crystal  space group  method  ΔHf [eV per atom]  experiment
Ca2PdAl6  P-3m1  r²SCAN  -0.41  -
ScZr3  Pmmn  r²SCAN  -0.01  -
La4Au3Ge  Pmm2  r²SCAN  -0.89  -
CuAu4Al2  R-3m  r²SCAN  -0.29  -
CuLaSiN  P4/nmm  r²SCAN  -1.03  -
GaLa6Ge2  Immm  r²SCAN  -0.61  -
Ti  Fm-3m  r²SCAN  0.09  -
MnLa7Cl12  R-3  r2SCAN+rVV10  -2.22  -
TaF5  Pnma  r2SCAN+rVV10  -3.47  TaF5 (C2/m): formation enthalpy -1902 kJ/mol (298 K)
KH3F4  R-3c  r²SCAN  -2.08  formation enthalpy -1577 kJ/mol (298.15 K, National Bureau of Standards evaluated thermochemical data)
SnCuLaSe3  Pnma  r²SCAN  -1.14  -
NbZr2Sc3N6  C2/m  r²SCAN  -1.97  -
sainfeldite (Ca5(HAsO4)2(AsO4)2·4H2O)  -  r²SCAN  -1.88  -
GaCu2La2  Immm  r²SCAN  -0.34  -
SnAu2Ag8  C2/m  r²SCAN  -0.02  -
C16H13BrN4O4S  P-1  r2SCAN+rVV10  -0.07  -